Simulation summary

[RPBE] CuCoAl2 (P4/mmm), (110) surface, 4.0 Å film: work function = 4.6 eV
[DFT (LDA)] AuGaTe2 (11-20) surface (P3m1), 4.4 Å slab: mean distance to the nearest neighbour = 2.568 Å, distance between the film's outermost nuclei = 3.429 Å, shortest distance between two atoms = 2.556 Å
[DFT-PBE] Si4TiV (110) surface (F222), 6.1 Å slab: work function = 4.2 eV
[DFT (r2SCAN)] EuO, (110) film, about 9 Å thick, with Ce for the outermost Eu: work function = 2.5 eV
[DFT-PBE] CdMg2O4Zn (R3m): energy of formation = -1.9 eV/atom
[PBE+D3(BJ)] NbSe2Te2W (P3m1): lattice constant a = 3.450 Å, lattice constant c = 13.07 Å
[PET-OMat-S (machine-learned potential)] Co2SbAsSe2 (P21), (001) surface, 11.6 Å film: surface energy = 0.8 J/m2
[DFT (r2SCAN)] GeSiN2O (Cm), neutral Cu interstitial, 30-atom cell, from the pure elements (remark: doubtful: it includes the strain energy of another functional's geometry): defect formation energy = 3.2 eV
[DFT-PBE] Th2S3-type titanium sesquioxide: lattice constant a = 7.880 Å, lattice constant b = 2.854 Å, lattice constant c = 8.196 Å, density = 5.180 g/cm³, mean distance to the nearest neighbour = 2.054 Å, shortest distance between two atoms = 2.002 Å; vs lab value: a = 7.825, b = 2.851, c = 8.097 Å (powder, X-ray diffraction, on the paper's own axes); Ti2O3 (trigonal, R-3c): density = 4.6 g/cm³
[DFT-PBE] LuO8ScTa2 (P2), Mo_Ta (site 1 of 2), 1 of 4 replaced: net spin moment of the cell = 1 μB
[MACE-MPA-0 (machine-learned potential)] 4H-copper (10-10) surface, 4.5 Å slab: surface energy = 1.3 J/m2; vs lab value: Cu (Fm-3m): mean surface energy = 1.72 J/m² (at melting point)
[PET-MAD-S 1.6 (machine-learned potential)] Al6Cu (C2/m), B_i×, 35-site supercell, μ_Al at the Al-rich limit: defect formation energy = 1.2 eV
[PET-OMAD-S (machine-learned potential)] Pb4S2SeTe (P-1), neutral Se vacancy, 32-atom cell, from the pure elements: defect formation energy = 2.2 eV
[PBE+D3(BJ)] Al4As5Ga (Imm2), V_Al× (site 1 of 2), pure-element reservoirs, 30-atom supercell (remark: doubtful: it includes the strain energy of another functional's geometry): defect formation energy = 4.1 eV
[DFT-PBE] MnP-type nickel monosilicide (001) surface, 11.2 Å slab: surface energy = 1.9 J/m2
[DFT (LDA)] BLaNNi (P4/nmm), Zn_Ni, 1 of 8 replaced: substitution energy = 1.2 eV
[SevenNet-l3i5 (machine-learned potential)] Ca2Ir2O5S (Cm): bulk modulus = 124 GPa
[DFT-PBEsol] CoO2Pt (11-20) surface (R-3m), 5.6 Å slab: work function = 4.9 eV
[PET-OMat-S+D3(BJ) (machine-learned potential)] BrIn2P (Pmn21): energy of formation = -0.4 eV/atom
[DFT (r2SCAN)] Mo (Im-3m): density of states within about 0.2 eV of the Fermi level = 0.571 states/eV per atom, mean Fermi velocity = 8.286 10⁵ m/s
[DFT (LDA)] AsIn2P (P3m1), Fe_In (next to 1 As and 3 P), 1 of 18 replaced (remark: doubtful: the moment doesn't fit the electron count, so bands are partly filled on this k-mesh): theoretical gap between filled and empty levels = 0.000 eV
[GFN1-xTB (tight binding)] AlO6Ti3 (R3): density of states within about 0.4 eV of the Fermi level = 0.543 states/eV per atom
[MACE-MPA-0+D3(BJ) (machine-learned potential)] Mg5CdSeTe5 (Cm): energy of formation = -0.8 eV/atom
[optB88-vdW] Hf2S2Se4Zr (Cm), sheet, 1-layer (remark: doubtful): mean electron mass = 0.40 m_e